Computed values

Mg₃P₂ (P3̄m1, No. 164), under biaxial strain of +0.5% in the (0001) plane | PBEsol | lattice constant a: 4.157 Å | lattice constant c: 6.460 Å | density: 2.316 g/cm³ | mean distance to the nearest neighbour: 2.588 Å | shortest distance from P to its first shell of neighbours: 2.527 Å | longest distance from P to its first shell of neighbours: 2.830 Å [experiment: unstrained Mg3P2 (cubic, anti-Mn2O3 type, Ia-3): density 2.06 g/cm³]
YZrSe2 (R-3m), at 6 GPa | PBE | lattice constant a: 3.911 Å | lattice constant c: 19.01 Å | density: 6.689 g/cm³ | mean distance to the nearest neighbour: 2.740 Å | mean distance from the Se site to its 6 nearest neighbours: 2.759 Å
Nb₃MoCo₈ (P4̄m2, No. 115), 3 GPa | PBE | lattice constant a: 4.721 Å | lattice constant c: 6.678 Å | density: 9.438 g/cm³ | mean distance to the nearest neighbour: 2.475 Å | shortest distance from Nb to its first shell of neighbours: 2.696 Å | longest distance from Nb to its first shell of neighbours: 2.937 Å
Cd₃ZnS₂Se₂ (P3m1, No. 156) | PBE | lattice constant a: 4.193 Å | lattice constant c: 13.76 Å | density: 4.951 g/cm³ | mean distance to the nearest neighbour: 2.538 Å
ScRh3B (Pm-3m) | r2SCAN | lattice constant a: 4.096 Å | density: 8.806 g/cm³ | mean distance to the nearest neighbour: 2.218 Å [experiment: a = 4.08 Å (powder)]
MgZn₂O₃ (P6₃mc, No. 186), under uniaxial strain of +1.6% in the [11̄00] direction | PBEsol | lattice constant a: 3.290 Å | lattice constant c: 15.42 Å | density: 4.719 g/cm³ | mean distance to the nearest neighbour: 1.977 Å | shortest distance from Zn to its first shell of neighbours: 1.979 Å | longest distance from Zn to its first shell of neighbours: 1.989 Å
h-BN (P63/mmc), -0.75% biaxial strain in the (0001) plane | rev-vdW-DF2 | lattice constant a: 2.491 Å | lattice constant c: 6.540 Å | density: 2.345 g/cm³ | mean distance to the nearest neighbour: 1.438 Å | shortest distance from N to its first shell of neighbours: 1.438 Å | longest distance from N to its first shell of neighbours: 1.438 Å [experiment: unstrained BN (hexagonal, P63/mmc): density 2.27 g/cm³ (theoretical density); unstrained BN (hexagonal, graphite-like, P63/mmc): a = 2.504, c = 6.674 Å]
Ba₂Sr₂MoRuO₈ (Amm2, No. 38) | PBE | lattice constant a: 5.594 Å | lattice constant b: 5.598 Å | lattice constant c: 13.28 Å | density: 6.187 g/cm³ | mean distance to the nearest neighbour: 2.175 Å | shortest distance from Mo to its first shell of neighbours: 1.931 Å
Al2SeS, sheet | PBEsol | lattice constant a: 3.630 Å | mean distance to the nearest neighbour: 2.382 Å | height between the outermost atoms: 4.844 Å | shortest distance from S to its first shell of neighbours: 2.339 Å | longest distance from S to its first shell of neighbours: 2.339 Å
Sr5MgV3O12 (P31m) | PBE+U | lattice constant a: 9.888 Å | lattice constant c: 3.377 Å
Li3Ni3AgO8 (R-3m), +3% biaxial strain in the (0001) plane | PBEsol | lattice constant a: 6.016 Å | lattice constant c: 13.84 Å | density: 4.970 g/cm³ | mean distance to the nearest neighbour: 1.968 Å | shortest distance from Ni to its first shell of neighbours: 1.897 Å | longest distance from Ni to its first shell of neighbours: 2.104 Å
TaVFe (Amm2, No. 38) | PBE | lattice constant a: 7.953 Å | lattice constant b: 4.953 Å | lattice constant c: 8.525 Å
ordered Sc₀.₇₅In₀.₂₅N (R3̄m, No. 166) | PBEsol | lattice constant a: 3.207 Å | lattice constant c: 31.10 Å | density: 5.499 g/cm³ | mean distance to the nearest neighbour: 2.246 Å | shortest distance from Sc to its first shell of neighbours: 2.226 Å | longest distance from Sc to its first shell of neighbours: 2.256 Å
Pb₆SeTe₅ (C2/m, No. 12), under biaxial strain of -1.2% in the (100) plane | PBE | lattice constant a: 24.11 Å | lattice constant b: 4.537 Å | lattice constant c: 7.874 Å | density: 7.988 g/cm³ | mean distance to the nearest neighbour: 3.204 Å | shortest distance from Te to its first shell of neighbours: 3.236 Å
AgAl (Cmmm, No. 65), 10 GPa | r2SCAN | lattice constant a: 2.837 Å | lattice constant b: 4.847 Å | lattice constant c: 4.476 Å | density: 7.277 g/cm³ | mean distance to the nearest neighbour: 2.650 Å | shortest distance from Ag to its first shell of neighbours: 2.650 Å
TaMoS₃Se (P3m1, No. 156) | PBE+D3(BJ) | lattice constant a: 3.259 Å | lattice constant c: 12.15 Å | density: 6.715 g/cm³ | mean distance to the nearest neighbour: 2.454 Å
BaAl₂ZrO₆ (P4/mmm, No. 123) | r2SCAN | lattice constant a: 3.744 Å | lattice constant c: 7.462 Å | density: 6.008 g/cm³ | mean distance to the nearest neighbour: 1.998 Å
CrMoB₈ (C2/m, No. 12), under biaxial strain of +1% in the (010) plane | PBEsol | lattice constant a: 7.499 Å | lattice constant b: 2.876 Å | lattice constant c: 7.474 Å | density: 4.883 g/cm³ | mean distance to the nearest neighbour: 1.842 Å | shortest distance from Mo to its first shell of neighbours: 2.185 Å
GaS (R3̄m, No. 166), under uniaxial strain of -2% in the [11̄00] direction | PBE+D3(BJ) | lattice constant a: 3.568 Å | lattice constant c: 23.16 Å | density: 3.921 g/cm³ | mean distance to the nearest neighbour: 2.342 Å | shortest distance from S to its first shell of neighbours: 2.342 Å | longest distance from S to its first shell of neighbours: 2.355 Å [experiment: unstrained GaS (3-layer polytype, R-3m): a = 3.605, c = 23.45 Å (powder X-ray diffraction); unstrained GaS (hexagonal, P63/mmc): density 3.75 g/cm³]
Sn3Ge5 (P3m1) | PBEsol | lattice constant a: 4.241 Å | lattice constant c: 13.92 Å | density: 5.510 g/cm³ | mean distance to the nearest neighbour: 2.545 Å | shortest distance from Ge to its first shell of neighbours: 2.459 Å | longest distance from Ge to its first shell of neighbours: 2.631 Å
SrLuCuS3 (Cmcm) | PBEsol | lattice constant a: 3.849 Å | lattice constant b: 12.82 Å | lattice constant c: 9.896 Å | density: 5.745 g/cm³ | mean distance to the nearest neighbour: 2.475 Å [experiment: a = 3.911, b = 12.95, c = 10.021 Å (powder XRD, on the paper's own axes)]
RbLi₄La (P6/mmm, No. 191) | PBEsol | lattice constant a: 5.222 Å | lattice constant c: 8.857 Å | density: 2.002 g/cm³ | mean distance to the nearest neighbour: 3.270 Å | shortest distance from La to its first shell of neighbours: 3.392 Å | longest distance from La to its first shell of neighbours: 3.392 Å
Hf₃CrC₂N₂ (P4mm, No. 99), under biaxial strain of +1% in the (001) plane | PBE | lattice constant a: 3.251 Å | lattice constant c: 8.943 Å | density: 11.24 g/cm³ | mean distance to the nearest neighbour: 2.167 Å | shortest distance from C to its first shell of neighbours: 2.092 Å | longest distance from C to its first shell of neighbours: 2.393 Å
PdNi₂ (C2/c, No. 15), under biaxial strain of -0.8% in the (010) plane | PBEsol | lattice constant a: 4.417 Å | lattice constant b: 7.724 Å | lattice constant c: 4.423 Å | density: 10.48 g/cm³ | mean distance to the nearest neighbour: 2.517 Å | shortest distance from Ni to its first shell of neighbours: 2.514 Å
GaBNAs (P6̄m2, No. 187), 1 GPa | PBE+D3(BJ) | lattice constant a: 3.287 Å | density: 4.380 g/cm³ | mean distance to the nearest neighbour: 1.897 Å | mean distance from the As site to its 3 nearest neighbours: 1.897 Å
TiTaAl₂ (Pmmm, No. 47), 3 GPa | PBEsol | lattice constant a: 2.795 Å | lattice constant b: 4.041 Å | lattice constant c: 5.566 Å | density: 7.469 g/cm³ | mean distance to the nearest neighbour: 2.770 Å
Pb₂HfSnO₆ (P4mm, No. 99) | r2SCAN | lattice constant a: 5.791 Å | lattice constant c: 4.157 Å | density: 9.622 g/cm³ | mean distance to the nearest neighbour: 2.143 Å
Ba₃Ti₂SnO₉ (Cmmm, No. 65) | PBE | lattice constant a: 5.761 Å | lattice constant b: 17.28 Å | lattice constant c: 4.088 Å | density: 6.287 g/cm³ | mean distance to the nearest neighbour: 2.174 Å | shortest distance from Ti to its first shell of neighbours: 1.985 Å
CdP₄ (P2₁/c, No. 14), under uniaxial strain of +2.25% in the [001] direction | PBEsol | lattice constant a: 5.189 Å | lattice constant b: 5.092 Å | lattice constant c: 7.772 Å | density: 3.875 g/cm³ | mean distance to the nearest neighbour: 2.275 Å | shortest distance from P to its first shell of neighbours: 2.188 Å [experiment: CdP4 (P21/c): a = 5.27, b = 5.19, c = 7.66 Å (X-ray diffraction, on the paper's own axes); unstrained CdP4 (monoclinic, P21/c): density 3.9 g/cm³]
YGaAlN₃ (Cm, No. 8) | PBEsol | lattice constant a: 5.810 Å | lattice constant b: 10.18 Å | lattice constant c: 5.166 Å | density: 4.951 g/cm³ | mean distance to the nearest neighbour: 1.964 Å | β of the conventional cell: 90.09 °
ordered WS₁.₂₅Se₀.₇₅ (P3m1, No. 156) | PBE+D3(BJ) | lattice constant a: 3.198 Å | lattice constant c: 24.74 Å | density: 8.581 g/cm³ | mean distance to the nearest neighbour: 2.441 Å | shortest distance from Se to its first shell of neighbours: 2.526 Å | longest distance from Se to its first shell of neighbours: 2.527 Å
ordered NiSi₀.₂₅Ge₀.₇₅ (Pm, No. 6), under biaxial strain of +2% in the (001) plane | PBE | lattice constant a: 5.457 Å | lattice constant b: 3.513 Å | lattice constant c: 5.672 Å | density: 7.342 g/cm³ | mean distance to the nearest neighbour: 2.350 Å | shortest distance from Ge to its first shell of neighbours: 2.357 Å